LaCrC<sub>2</sub> in Cc, monoclinic
functional: r2SCAN
formation energy: -0.2 eV per atom

SnCl<sub>2</sub> in P31m, trigonal
functional: optB86b-vdW
formation energy: -1.2 eV per atom
expt.: SnCl2 (Pnma): formation enthalpy = -325.1 kJ/mol (298 K, tabulated standard enthalpy of formation)

KFeF<sub>4</sub> in Cmcm, orthorhombic
functional: r2SCAN+U
formation energy: -2.8 eV per atom

RbNaLi3Br5 in P21
functional: PBE
formation energy: -1.6 eV per atom

Bi5Br7 in Cm
functional: vdW-DF-cx
formation energy: -0.5 eV per atom

Ca2Ni3Ga in C2/m
functional: r2SCAN
formation energy: -0.3 eV per atom

MgAl<sub>2</sub>H<sub>8</sub> in P2, monoclinic
functional: r2SCAN+rVV10
formation energy: -0.1 eV per atom
expt.: MgAl2H8 (P-3m1): formation enthalpy = -23.1 kcal/mol

Co(OH)<sub>3</sub> in Cm, monoclinic
functional: r2SCAN+U+rVV10
formation energy: -1.1 eV per atom
expt.: Co(OH)3 (phase not stated): formation enthalpy = -177 kcal/mol (298 K)